First-principles data

[PET-OMATPES (a learned potential that was trained on r2SCAN), at its own relaxed structure and not DFT's] full-Heusler Rh2MnGe: volume = 13.8 Å³ per atom
[r2SCANh] BaHgS2 (Pmc21): calculated least direct gap = 2.06 eV
[B3LYP] Hg7InS6Cl5 (P-1) (remark: it relaxed far from the starting structure): calculated band gap = 2.65 eV [experiment: Hg7InS6Cl5 (triclinic): band gap = 2.54 eV]
[r2SCAN] cubic LaIn3 intermetallic (Pm-3m): longitudinal speed of sound = 3.56 km/s, transverse speed of sound = 1.98 km/s, Debye temperature = 218 K [experiment: Debye temperature = 170 K (AuCu3 type, calorimetric, fit to heat capacity over 7-300 K)]
[HSE06] bertrandite Be4Si2O7(OH)2: isotropic shear modulus = 78.8 GPa, isotropic Young's modulus = 177 GPa, isotropic Poisson's ratio = 0.124, elastic constant C11 = 239 GPa, elastic constant C12 = 14.3 GPa, elastic constant C13 = 27.5 GPa
[revPBE] fcc Rh: elastic constant C33 = 392 GPa, elastic constant C44 = 176 GPa, elastic constant C66 = 176 GPa [experiment: C44 = 184.1 GPa (single crystal, 300 K)]
[SCAN] CdI2-type MgI2: energy of formation = -1.18 eV per atom [experiment: formation enthalpy = -1.244 eV/atom (298 K)]
[r2SCAN-L] GaF3 (R-3c): energy of formation = -2.71 eV per atom [experiment: formation enthalpy = -1163 kJ/mol (hexagonal)]
[r2SCANh] hexagonal Zn2Mo3O8 (zinc molybdenum oxide) (P63mc): lattice constant a = 5.744 Å, lattice constant c = 9.912 Å [experiment: a = 5.782, c = 9.934 Å (293 K, diffraction)]
[RPBE] monoclinic TlAsS2 (P21/c) (remark: it relaxed far from the starting structure): volume = 37.6 Å³ per atom [experiment: volume = 25.61 Å³/atom (diffraction)]
[vdW-DF2] cubic SrCl2: elastic constant C33 = 68.9 GPa, elastic constant C44 = 8.4 GPa, elastic constant C66 = 8.4 GPa [experiment: C44 = 9.72 GPa (195 K, ultrasonic pulse echo)]
[vdW-DF2] cubic CsPbCl3 (Pm-3m): energy of formation = -1.80 eV per atom
[HSE06] TaCl5 (C2/m): volume = 35.8 Å³ per atom [experiment: volume = 26.38 Å³/atom (193 K, diffraction)]
[r2SCAN] C15 HfV2 (Fd-3m): cohesive energy = 5.21 eV per atom
[SCAN] chalcopyrite CdGeP2: lattice constant a = 5.738 Å, lattice constant c = 10.843 Å [experiment: a = 5.741, c = 10.775 Å (chalcopyrite, 298 K)]
[rVV10] blue bronze K3Mo10O30: energy of formation = -2.18 eV per atom
[LAK] tetragonal URu2Si2 (uranium ruthenium silicide) (I4/mmm): spin moment of U = 2.36 μB [experiment: ordered moment = 0.03 μB (for U, approximate saturation moment)]
[HSE06+D3] monoclinic Pb2Nb2O3(SeO3)4 (C2/c): volume = 15.2 Å³ per atom [experiment: volume = 15.45 Å³/atom (293 K, diffraction)]
[PBE] ferroelectric Sn2P2S6: calculated band gap = 2.15 eV
[RPBE] monoclinic KInSe2 (potassium indium selenide) (C2/c): volume = 35.9 Å³ per atom [experiment: volume = 31.17 Å³/atom (diffraction)]
[rVV10] 1T-NiTe2: volume = 24.2 Å³ per atom [experiment: volume = 22.94 Å³/atom (diffraction)]
[HSE06, corrected for spin-orbit coupling] monoclinic WCl4 (tungsten chloride) (C2/m): calculated band gap = 1.40 eV
[vdW-DF3-opt2] B1 BaTe: lattice constant a = 6.982 Å [experiment: a = 7 Å (cF8)]
[LDA] rock-salt BaO (Fm-3m): elastic constant C33 = 153 GPa, elastic constant C44 = 33.9 GPa, elastic constant C66 = 33.9 GPa [experiment: C44 = 33.7 GPa (experimental value quoted from Madelung's handbook)]
[LAK] zinc-blende ZnSe: lattice constant a = 5.749 Å [experiment: a = 5.669 Å (cubic)]
[r2SCAN+D4] orthorhombic CaSnO3: isotropic shear modulus = 90.0 GPa, isotropic Young's modulus = 229 GPa, isotropic Poisson's ratio = 0.274, elastic constant C11 = 308 GPa, elastic constant C12 = 104 GPa, elastic constant C13 = 124 GPa [experiment: shear modulus = 89.3 GPa (powder, ultrasonic interferometry)]
[r2SCAN] Ag2MoO4 (Fd-3m): electronic permittivity = 4.80
[PBEsol] Co4Nb2O9 (P-3c1): spin moment of Co = 2.26 μB [experiment: ordered moment = 2.82 μB (for Co, at 5 K, by neutron diffraction, on a single crystal)]
[PBEsol] cubic CoS2 (cobalt sulfide) (Pa-3): elastic constant C33 = 276 GPa, elastic constant C44 = 83.6 GPa, elastic constant C66 = 83.6 GPa
[SCAN] half-Heusler LuPtBi (F-43m): longitudinal speed of sound = 3.69 km/s, transverse speed of sound = 1.99 km/s, Debye temperature = 230 K [experiment: Debye temperature = 190 K (cubic half-Heusler, calorimetric, specific heat)]
[BEEF-vdW] tetragonal TlS (I4/mcm): lattice constant a = 8.069 Å, lattice constant c = 7.044 Å [experiment: a = 7.787, c = 6.807 Å (synthetic)]
[rVV10] Ir2S3 (Pbcn): energy of formation = -0.40 eV per atom [experiment: formation enthalpy = -234 kJ/mol]